Simulation summary

We ran DFT-r2SCAN on BaIrGe₃ (barium iridium germanide) (I4mm) and found that its atomic volume is 21.3 Å^3/atom. When PbVO₃ (lead vanadium oxide) (I4₁md) is calculated with r²SCAN+rVV10, the atomic volume is 12.9 Å^3/atom. Experimentally, PbVO3 (P4mm) has a volume of 13.53 Å³/atom (300 K, diffraction). We ran DFT-r2SCAN on Ac₃NS₃ (C2/m) and found that its atomic volume is 28.2 Å^3/atom. We ran DFT-r2SCAN on MnO2 (P-31m) and found that its atomic volume is 8.9 Å^3/atom. Measurements on MnO2 (P42/mnm) find a volume of 9.30 Å³/atom (diffraction). When CsRbCd₂I₆ (cesium rubidium cadmium iodide) (P6₃/mmc) is calculated with r²SCAN+rVV10, the atomic volume is 41.4 Å^3/atom. When KFe₂As₂ (potassium iron arsenide) (I4/mmm) is calculated with DFT-r2SCAN, the atomic volume is 21.6 Å^3/atom. When Cs₂MnFeO₄ (cesium manganese iron oxide) (I4̄) is calculated with r²SCAN+U, the atomic volume is 18.1 Å^3/atom. When Ti₆RuB₂ (titanium ruthenium boride) (Cmmm) is calculated with DFT-r2SCAN, the atomic volume is 13.7 Å^3/atom. We ran r²SCAN+rVV10 on KCuBr₄ (potassium copper bromide) (P2₁/c) and found that its atomic volume is 29.3 Å^3/atom. We ran r²SCAN+rVV10 on KCa₂Mg₂As₃ (potassium calcium magnesium arsenide) (R3̄m) and found that its atomic volume is 26.0 Å^3/atom. We ran DFT-r2SCAN on Li₄Pd₂SnSi (lithium palladium tin silicide) (P4̄m2) and found that its atomic volume is 14.3 Å^3/atom. When CdNiTc₂O₆ (cadmium nickel technetium oxide) (R3) is calculated with r²SCAN+U, the atomic volume is 11.1 Å^3/atom. We ran r²SCAN+rVV10 on ZnS₂ (zinc sulfide) (P4̄2₁m) and found that its atomic volume is 20.0 Å^3/atom. We ran r²SCAN+rVV10 on HgZn₃ intermetallic (R3̄m) and found that its atomic volume is 16.7 Å^3/atom. When MoTcO₅ (molybdenum technetium oxide) (P4/n) is calculated with r²SCAN+U, the atomic volume is 12.9 Å^3/atom. We ran r²SCAN+rVV10 on BaH2 (P63/mmc) and found that its atomic volume is 16.7 Å^3/atom. In experiments on BaH2 (Pnma), the volume is 18.54 Å³/atom (diffraction).